DFT results

KCsO in F4̄3m, cubic (+1.6% biaxial strain in (111), no Poisson relaxation) was studied in r²SCAN, where its theoretical band gap equals 2.26 eV.
Within HSEsol, a two-dimensional structure of PbIn₂GeI₂ is found to have a theoretical band gap of 0.00 eV.
Within HSE06, LaYAl2O6 in I-42m is found to have a theoretical band gap of 5.20 eV.
Within HSE06@PBE, AlGaInP₃ in Cm, monoclinic (ordered Cm structure with 57% unlike-atom pairs) is found to have a theoretical band gap of 2.17 eV.
Within RPBE, AlB2-type chromium diboride (at a pressure of 16 GPa) is found to have a theoretical band gap of 0.00 eV. As measured, CrB2 (P6/mmm) at ambient pressure has a band gap of 0 eV (a metal, no gap).
ferroelectric lithium metatantalate in R3c, rhombohedral (under biaxial strain of +1.2% in the (112̄0) plane) was studied in vdW-DF-cx, where its theoretical band gap equals 3.55 eV. Measurements on unstrained LiTaO3 (R3c) find a band gap of 4.71 eV (UV absorption edge).
Within GW (G0W0 from PBE), cubic sodium metatantalate in Pm3̄m, cubic (+3% biaxial strain in (001), no Poisson relaxation) is found to have a theoretical band gap of 3.30 eV. Measurements on NaTaO3 (perovskite) find a band gap of 4.0 eV (undoped photocatalyst).
A two-dimensional structure of Re₂Mo₂WS₁₀ (isotropic in-plane strain of +2.4%) was studied in PBE, where its theoretical band gap equals 0.48 eV.
Within PBE, chernovite-(Y) (yttrium orthoarsenate) is found to have a theoretical band gap of 3.67 eV.
Within r²SCAN, NbCoO₄ in Cmmm, orthorhombic (at a pressure of 15 GPa) is found to have a theoretical band gap of 0.00 eV.
Ge₃SiO₈ in C2/m, monoclinic (uniaxial strain ∥ [001]: -1.6%) was studied in GLLB-SC, where its theoretical band gap equals 4.53 eV.
Within PBE0, 2H-plumbous iodide (under biaxial strain of -0.75% in the (0001) plane) is found to have a theoretical band gap of 3.51 eV. Measurements on unstrained PbI2 (hexagonal, P-3m1) find a band gap of 2.57 eV.